Calculated properties

## Zn7Fe22O40 in Cm
r2SCAN+U results
computed bandgap energy: 1.30 eV

## TiWO5 in P-1, triclinic
r2SCAN results
E_form: -2.73 eV/atom

## Sn2OS3 in P-3, trigonal
r2SCAN+rVV10 results
E_form: -0.81 eV/atom

## Ti2C in R-3m, no spin
r2SCAN results
E_form: -0.73 eV/atom

## Bi3ZrIr4O14 in R-3m, (20-25) surface
r2SCAN results
E_surf: 1.35 J m⁻²

## RuNb2O6 in Pbcn
r2SCAN+U results
magnetic moment per atom: 0.00 Bohr magnetons per atom

## TiTeF8 in Pbca, orthorhombic
r2SCAN+rVV10 results
computed bandgap energy: 4.15 eV

## Gd2PdAuSe5 in P-1
r2SCAN+rVV10 results
calculated density: 8.10 g/cm3
energy above the lowest-energy combination of other phases: 54 meV per atom
E_coh: 4.63 eV/atom
D(E_F): 0.05 per eV per atom

## Sc3Ga5O12 in Ia-3d, cubic
G0W0 with spin-orbit coupling results
computed bandgap energy: 6.28 eV

## RuOs3O8 in Immm, orthorhombic
r2SCAN results
E_form: -1.10 eV/atom

## La2NiMnO6 in P21/m
r2SCAN+U results
maximum magnetic moment on an individual atom: 2.70 μB
magnetization: 0.00 T
min(E_non-FM) − E_FM: -7 meV per magnetic atom
expt.: La2NiMnO6 (B-site ordered monoclinic double perovskite, P21/c): saturation moment per atom = 0.425 μB (ceramic, 10 K, SQUID-VSM magnetometry); La2NiMnO6 (double perovskite): ordered moment = 3 μB (ceramic, for Mn, neutron diffraction)

## La2PdSiO6 in P2/m
r2SCAN results
magnetic moment per atom: 0.00 Bohr magnetons per atom